Calculated properties

DFT (PBEsol) run on Fe [Im3̄m], (001) plane strained biaxially by +1.6% finished: theoretical VBM–CBM gap = 0.00 eV [experimental value: unstrained Fe (Im-3m): band gap = 0 eV (a metal, no gap)]
HSE06@PBE run on PbMg₃Se₂Te₂ [Pm] finished: theoretical VBM–CBM gap = 1.98 eV
DFT (PBEsol) run on ordered Sn₀.₅Ge₂.₅N₄ [R3̄m] finished: theoretical VBM–CBM gap = 1.60 eV
PBE+D3(BJ) run on rock-salt LaN, (001) plane strained biaxially by +1% finished: theoretical VBM–CBM gap = 0.00 eV
DFT (r2SCAN) run on IrPt [R3̄m] finished: theoretical VBM–CBM gap = 0.00 eV
PBE+D3(BJ) run on CaNSe₃ [R3̄] finished: theoretical VBM–CBM gap = 0.00 eV
GW (G₀W₀@PBE) run on Ba₂AlTaO₆ [P4/mmm] finished: theoretical VBM–CBM gap = 2.40 eV
PBE0+D3(BJ)-ATM run on ZnCdGaIn₃O₈ [R3m] finished: theoretical VBM–CBM gap = 3.52 eV